crystal & method & G_iso [GPa] & tensile modulus (isotropic) [GPa] & ν_iso & elastic constant C11 [GPa] & elastic constant C12 [GPa] & elastic constant C13 [GPa] & measured \\
\hline
Cr3Si-type Mo3Si & DFT-r2SCAN & 140 & 357 & 0.276 & 498 & 149 & 149 & Young's modulus 294.2 GPa (293 K), C11 505 GPa (single crystal, nanoindentation) \\
CsCl-type TiFe & MS2 & 133 & 329 & 0.232 & 421 & 96.7 & 96.7 & C11 310 GPa (B2 (CsCl type), ultrasonic resonance and velocity), C12 86 GPa (B2 (CsCl type), ultrasonic resonance and velocity) \\